DFT results

orthorhombic europium bismuth tungsten oxide EuBiW$_{2}$O$_{9}$ (Pnma) by hybrid DFT (HSE06) → unit-cell parameter a 32.442 Å, b-axis lattice constant 5.666 Å, c 3.992 Å [experimental value: a = 32.295, b = 5.652, c = 3.985 Å (293 K, diffraction, on the paper's own axes)]
orthorhombic lanthanum tritelluride (Cmcm) by vdW-DF3-opt2 → unit-cell parameter a 4.407 Å, b-axis lattice constant 26.253 Å, c 4.408 Å [experimental value: a = 4.404, c = 4.421 Å (single crystal, synchrotron X-ray diffraction, on the paper's own axes)]
β-HfB$_{2}$O$_{5}$ by r2SCAN+D4 → unit-cell parameter a 4.375 Å, b-axis lattice constant 6.897 Å, c 8.955 Å, lattice angle β 90.76 deg [experimental value: a = 4.385, b = 6.906, c = 8.976 Å (X-ray diffraction, on the paper's own axes)]
o-Fe$_{7}$C$_{3}$ (Pnma) by BEEF-vdW → unit-cell parameter a 4.527 Å, b-axis lattice constant 6.889 Å, c 11.800 Å [experimental value: a = 4.537, b = 6.892, c = 11.913 Å (diffraction, on the paper's own axes)]
orthorhombic iron aluminum silicide Fe$_{3}$Al$_{2}$Si$_{4}$ (Cmcm) by vdW-DF3-opt2 → unit-cell parameter a 3.638 Å, b-axis lattice constant 12.175 Å, c 10.044 Å [experimental value: a = 3.669, b = 12.385, c = 10.147 Å (293 K, diffraction, on the paper's own axes)]
tetragonal YNaTe$_{4}$O$_{10}$ (P4$_{2}$/nbc) by r2SCAN+D4 → unit-cell parameter a 8.934 Å, c 13.377 Å [experimental value: a = 8.934, c = 13.485 Å (298 K, diffraction)]
orthorhombic intermetallic Pd$_{2}$Al (Pnma) by DFT (PBE) → unit-cell parameter a 5.478 Å, b-axis lattice constant 4.097 Å, c 7.871 Å
tetragonal Na3SbS4 (P-421c) by DFT (PBEsol) → unit-cell parameter a 7.089 Å, c 7.208 Å [experimental value: a = 7.145, c = 7.277 Å (tetragonal)]
defect chalcopyrite zinc gallium selenide by OFR2 → unit-cell parameter a 5.512 Å, c 10.861 Å [experimental value: a = 5.496, c = 10.99 Å (thiogallate)]
BaSm2CuO5 (Pnma) by RPBE → unit-cell parameter a 12.558 Å, b-axis lattice constant 5.847 Å, c 7.517 Å [experimental value: a = 12.405, b = 5.744, c = 7.283 Å (diffraction, on the paper's own axes)]
monoclinic potassium copper gallium selenide K$_{2}$CuGa$_{3}$Se$_{6}$ (C2/c) by rev-vdW-DF2 → unit-cell parameter a 11.081 Å, b-axis lattice constant 11.100 Å, c 20.819 Å, lattice angle β 97.72 deg
tetragonal intermetallic RhGa$_{3}$ (P4$_{2}$/mnm) by BEEF-vdW → unit-cell parameter a 6.605 Å, c 6.735 Å [experimental value: a = 6.481, c = 6.527 Å (powder XRD)]
Ni2Mo3O8 (P63mc) by rVV10 → unit-cell parameter a 5.813 Å, c 9.975 Å [experimental value: a = 5.747, c = 9.863 Å (15 K, neutron powder diffraction)]
orthorhombic CdCs$_{2}$Ge$_{3}$S$_{8}$ (P2$_{1}$2$_{1}$2$_{1}$) by rVV10 → unit-cell parameter a 7.476 Å, b-axis lattice constant 12.189 Å, c 17.338 Å [experimental value: a = 7.419, b = 12.51, c = 17.084 Å (293 K, diffraction, on the paper's own axes)]
B2 nitinol by vdW-DF2 → unit-cell parameter a 3.066 Å [experimental value: a = 3.015 Å]
Li2In2SiS6 (Cc) by DFT (LDA) → unit-cell parameter a 11.901 Å, b-axis lattice constant 6.865 Å, c 11.894 Å, lattice angle β 110.55 deg [experimental value: a = 12.074, b = 7.022, c = 12.08 Å (single crystal, 296 K, single-crystal diffraction, on the paper's own axes)]